DFT results

Compound	Symmetry	Case	Theory	Remark	Result	lab value
GeO2	Ima2	-	GGA-PBEsol	-	calculated density 3.017 g/cm3; average nearest-neighbour interatomic distance 1.745 Å; a-axis length 10.92 Å; unit-cell parameter b 8.300 Å; cell parameter along the c axis 5.080 Å; ⟨d⟩ from the Ge site to its 4 NNs 1.752 Å	GeO2 (tetragonal, P42/mnm): density = 6.24 g/cm³
ordered Al0.75In0.25	Pm-3m	+1.5% biaxial strain in the (111) plane	GGA-PBE	-	atomic volume 19.4 Å³ per atom	-
half-Heusler YNiBi	-	-	r2SCAN meta-GGA	-	bulk modulus B0 88 GPa	-
ordered Sn0.25Si0.75O2	C2/m	-	DFT-LDA	-	atomic volume 8.7 Å³ per atom	-
TaNb2C3	Immm	-	PET-MAD-S 1.6 (machine-learned potential)	-	lowest ω_opt(Γ) (< 0 if imaginary) 57.10 cm⁻¹	-
Sc6CoTe2	P-62m	-1.5% uniaxial strain along [0001]	GGA-PBE	-	D(E) averaged from about 0.2 eV below to about 0.2 eV above EF 1.233 states/eV per atom	-
ordered Hf0.5Ti0.5O2	I-4m2	+1.5% biaxial strain in the (110) plane	CHGNet 0.3.0 (machine-learned potential)	-	atomic volume 13.1 Å³ per atom	-
ordered CdS0.5Se0.5	R3m	+2% biaxial strain in the (0001) plane	Stillinger-Weber (force field)	-	total energy per atom referenced to zero strain 7.944 meV per atom; average in-plane stress (σxx + σyy)/2 (tensile > 0) 2.361 GPa	-
TiVO4	Cmmm	on the lattice of TiNbO4	SCAN	-	net spin moment 0.17 μ_B/atom	-
MnP-type FeP	Pnma	-	GGA-PBEsol	-	atomic volume 11.0 Å³ per atom	volume = 11.80 Å³/atom (diffraction)
Sr5Mn2BiO10	I4/mmm	-	PBE+U	-	net spin moment 0.39 μ_B/atom	-
Mg2Zn3O5	R3m	at 1.5 GPa	DFT-LDA	-	calculated VBM–CBM gap 1.60 eV	Zn0.6Mg0.4O (alloy, wurtzite, P63mc): optical gap = 4.35 eV (film, 298 K, approximate, excitonic absorption edge, barrier layers, optical transmittance)
AuZn	Pm-3m	on the lattice of CuZn	PET-OMat-S (machine-learned potential)	without LO-TO splitting	top zone-centre optical mode 232 cm⁻¹	-
NaCl-type HgSe	-	-	PET-OMAD-S (machine-learned potential)	-	relative total energy (P3121 phase taken as zero) 1.88 meV per atom	-
Mo2CuNiAl8	P4/mmm	-	PET-MAD-S 1.6 (machine-learned potential)	-	atomic volume 17.2 Å³ per atom	-
fluorite-type CoSi2	Fm-3m	+1.5% biaxial strain in the (001) plane	GGA-PBE	-	D(E) averaged from about 0.2 eV below to about 0.2 eV above EF 0.356 states/eV per atom; Fermi velocity averaged over the Fermi surface 7.209 10⁵ m/s; total energy per atom referenced to zero strain 3.300 meV per atom; average in-plane stress (σxx + σyy)/2 (tensile > 0) 2.872 GPa	-
Ge3Si3N8	C2	-	r2SCAN meta-GGA	-	electron effective mass 0.37 m_e	-
CoIrSi4	P4/mmm	-	optB88-vdW	-	atomic volume 14.6 Å³ per atom	-
La3Al	Pm-3m	on the lattice of La3In	r2SCAN meta-GGA	-	bulk modulus B0 32 GPa	-
Ta2O5	I4/mmm	at 4 GPa	GGA-PBE	-	atomic volume 18.5 Å³ per atom	Ta2O5 (Pmmm) at ambient pressure: volume = 12.73 Å³/atom (diffraction)
Si	Pm-3m	+2% biaxial strain in the (111) plane, other dimensions held	GGA-PBEsol	-	average nearest-neighbour interatomic distance 2.549 Å; min. Si–1NN distance 2.549 Å; maximum first-shell bond length around silicon 2.549 Å	-
Sc3AlO6	R3	-	GGA-PBE	-	bulk modulus B0 181 GPa	-
SrBiFeMnO6	R3	-4.5% uniaxial strain along [0001]	DFT-LDA	-	maximum site-projected spin moment 3.759 Bohr magnetons	-
HfSiN2O	Cc	-	SevenNet-l3i5 (machine-learned potential)	-	G_VRH 49.44 GPa; E_Hill 133.3 GPa; isotropic Poisson ratio (VRH) 0.348; longitudinal wave velocity of the polycrystalline aggregate 6.255 km/s; S-wave velocity of the polycrystalline material 3.018 km/s; Debye temperature ΘD from the average sound velocity 406.6 K	-
ScTaCl8	P2	+2.25% shear strain between [010] and [100]	PBE+D3(BJ)	-	electron effective mass 2.73 m_e	-
Cu3In2ScO6	P-3m1	-	PBEsol+U	without LO-TO splitting	top zone-centre optical mode 719 cm⁻¹	-
Mo3VS8	Imm2	+1% uniaxial strain along [001]	PBE+D3(BJ)	-	atomic volume 17.1 Å³ per atom	-
ordered MoS1.5Se0.5	-	2D sheet	GGA-PBE	-	calculated direct band gap 1.593 eV	-
Pt3Cu3Al2	R-3m	-	EAM (force field)	without LO-TO splitting	top zone-centre optical mode 299 cm⁻¹	-
CrFeO3	R-3	-	WC	-	net spin moment 0.40 μ_B/atom	-
Ge2PBr	-	2D sheet, +2.4% biaxial strain in its plane	HSE06 hybrid DFT	-	calculated direct band gap 1.771 eV	-
T2-MgAl2C2	P-3m1	-1.6% biaxial strain in the (11-20) plane	GGA-PBEsol	-	total energy per atom referenced to zero strain 5.887 meV per atom; average in-plane stress (σxx + σyy)/2 (tensile > 0) -5.102 GPa	-